{"formula": "Rb2PdCl4", "sg": "P4/mmm", "xc": "MACE-MPA-0 (machine-learned potential)", "formation energy [eV per atom]": -1.5}
{"formula": "Be3HgS2Se2", "sg": "No. 25", "xc": "LDA (VWN)", "theoretical band gap [eV]": 1.3}
{"formula": "In3GaAsSb3", "sg": "Pmm2", "xc": "DFT (PBE)", "density [g/cm³]": 5.358, "mean distance to the nearest neighbour [Å]": 2.754, "lattice constant a [Å]": 4.532, "lattice constant b [Å]": 4.541, "lattice constant c [Å]": 12.87, "mean distance from the As site to its 4 nearest neighbours [Å]": 2.669}
{"formula": "MnCrO4", "sg": "No. 65", "case": "at a pressure of 5 GPa", "xc": "DFT (PBEsol)", "lattice constant a [Å]": 6.163, "lattice constant b [Å]": 6.167, "lattice constant c [Å]": 2.838, "density [g/cm³]": 5.263, "mean distance to the nearest neighbour [Å]": 1.866}
{"formula": "SnPbBi2O6", "sg": "No. 25", "xc": "DFT (PBEsol)", "lattice constant a [Å]": 3.755, "lattice constant b [Å]": 7.665, "lattice constant c [Å]": 5.801, "density [g/cm³]": 8.352, "mean distance to the nearest neighbour [Å]": 2.140}
{"formula": "Co2Ag2Ge2O7", "sg": "No. 40", "xc": "PBE+U", "lattice constant a [Å]": 14.43, "lattice constant b [Å]": 9.722, "lattice constant c [Å]": 5.252}
{"formula": "Sn3AgAu", "sg": "No. 5", "case": "uniaxial [100] strain of +3%", "xc": "DFT (r2SCAN)", "longest distance from Au to its first shell of neighbours [Å]": 2.925, "mean transverse strain [%]": -1.410}
{"formula": "NbTaLi2O6", "sg": "No. 146", "xc": "SevenNet-0 (machine-learned potential)", "volume [Å³ per atom]": 11}
{"formula": "GaAlBi2", "sg": "P-4m2", "case": "on the lattice of GaAlSb2", "xc": "DFT (PBEsol)", "theoretical band gap [eV]": 0.0}
{"formula": "o-MnLiO2", "case": "+1.5% equibiaxial strain in (010)", "xc": "DFT (r2SCAN)", "lattice constant a [Å]": 2.840, "lattice constant b [Å]": 4.490, "lattice constant c [Å]": 5.795, "density [g/cm³]": 4.219, "mean distance to the nearest neighbour [Å]": 1.963, "shortest distance from O to its first shell of neighbours [Å]": 1.914, "expt.": "MnLiO2 (Pmmn): a = 2.807, b = 4.577, c = 5.752 Å (powder, synchrotron X-ray diffraction, on the paper's own axes); unstrained MnLiO2 (orthorhombic, Pmmn): density = 4.2 g/cm³"}
{"formula": "Al4As3Sb", "sg": "No. 160", "case": "at a pressure of 8 GPa", "xc": "DFT (LDA)", "volume [Å³ per atom]": 22}
{"formula": "Zn2SnCdO4", "sg": "No. 44", "case": "at a pressure of 2.5 GPa", "xc": "PBEsol+D3", "volume [Å³ per atom]": 14}
{"formula": "Co3Ru", "sg": "No. 166", "case": "-3% equibiaxial strain in (0001), other strain components zero", "xc": "DFT (PBEsol)", "mean distance to the nearest neighbour [Å]": 2.420, "shortest distance from Co to its first shell of neighbours [Å]": 2.407, "longest distance from Co to its first shell of neighbours [Å]": 2.530}
{"formula": "zinc-blende InP", "sg": "F-43m", "case": "+0.5% biaxial strain in the (001) plane", "xc": "GFN1-xTB (tight binding)", "volume [Å³ per atom]": 27, "expt.": "unstrained InP (F-43m): volume = 25.03 Å³/atom (diffraction)"}
{"formula": "Ga2S3", "sg": "No. 167", "case": "+2.4% equibiaxial strain in (0001)", "xc": "DFT (PBE)", "strain normal to the (0001) plane [%]": -1.494}
{"formula": "Ta", "sg": "Im-3m", "xc": "PW91", "density of states within about 0.2 eV of the Fermi level [states/eV per atom]": 1.363, "mean Fermi velocity [10⁵ m/s]": 5.889}
{"formula": "TiZr2NbSi8", "sg": "No. 38", "xc": "PET-OMAD-S (machine-learned potential)", "formation energy [eV per atom]": -0.7}
{"formula": "Mn3Cr4LuO12", "sg": "No. 204", "xc": "DFT (r2SCAN)", "net magnetic moment [μB per atom]": 1.2}
{"formula": "AlScP2", "sg": "No. 156", "case": "at a pressure of 2 GPa", "xc": "GW (G0W0 from PBE)", "theoretical band gap [eV]": 2.5}
{"formula": "Rh", "case": "at a pressure of 10 GPa", "xc": "DFT (PBE)", "density of states within about 0.2 eV of the Fermi level [states/eV per atom]": 1.285, "mean Fermi velocity [10⁵ m/s]": 6.153}
{"formula": "AlBSb2", "case": "nanosheet", "xc": "DFT (PBEsol)", "ionization potential [eV]": 4.9}
{"formula": "InSe", "case": "nanosheet, biaxial in-plane strain ε = +1%", "xc": "HSE06@PBE", "theoretical smallest direct gap [eV]": 2.778}
{"formula": "AgCoSi2", "sg": "No. 31", "case": "same cell size and shape as CoCuSi2", "xc": "revTPSS", "density of states within about 0.2 eV of the Fermi level [states/eV per atom]": 0.337}
{"formula": "InPS4", "sg": "No. 82", "case": "at a pressure of 3 GPa", "xc": "DFT (PBE)", "mean electron effective mass [electron masses]": 0.35}